First-principles data

| compound | space group | case | method | volume [Å³/atom] | measured |
|---|---|---|---|---|---|
| Rb₅CuSe₃ | P6̄2m, no. 189 | under biaxial strain of +3% in the (112̄0) plane | DFT (r2SCAN) | 41 | - |
| Hf₂TiMoSi₂ | P2₁/m, no. 11 | under biaxial strain of +1.2% in the (010) plane | DFT (PBE) | 17 | - |
| Li₈HfO₆ | R3̄, no. 148 | P = 3 GPa | DFT (PBEsol) | 9 | - |
| TaNb₂WC₂ | P3m1, no. 156 | P3m1-type order, 30% pairs of dissimilar atoms | DFT (PBE) | 14 | - |
| HfO2 | P42/nmc | - | PW91 | 11 | HfO2 (P21/c): volume = 11.53 Å³/atom (diffraction) |
| Ba₂CuWO₆ | P4/mmm, no. 123 | P4/mmm-type order, 33% pairs of dissimilar atoms | PET-OMat-S (machine-learned potential) | 15 | Ba2CuWO6 (I4/m): volume = 13.37 Å³/atom (diffraction) |
| NiAs-type MnSe | - | - | DFT (r2SCAN) | 20 | MnSe (P63mc): volume = 24.70 Å³/atom (diffraction) |
| Bi₃FeO₆ | P31c, no. 159 | - | PBE+U | 16 | - |
| CoPd₂NiGe₄ | Pm, no. 6 | - | DFT (LDA) | 14 | - |
| K₄SnS₄ | P4̄3m, no. 215 | under biaxial strain of -0.75% in the (001) plane | PBEsol+D3(BJ) | 28 | - |
| Ag₄ClI₃ | P3m1, no. 156 | under uniaxial strain of +1% in the [112̄0] direction | DFT (LDA) | 28 | - |
| fluorite TiO₂ | - | P = 6 GPa | rigid-ion Morse (force field) | 10 | TiO2 (P42/mnm) at ambient pressure: volume = 10.39 Å³/atom (diffraction) |
| Mg2CdPAs | P3m1 | - | DFT (PBE) | 21 | - |
| Eu₃GaO | Pm3̄m, no. 221 | - | DFT (PBE) | 24 | - |
| RbNbO₃ | P4mm, no. 99 | - | DFT (PBE) | 17 | RbNbO3 (P-1): volume = 17.27 Å³/atom (diffraction) |
| Cd3ZnHgSeTe4 | C222 | - | DFT (r2SCAN) | 33 | - |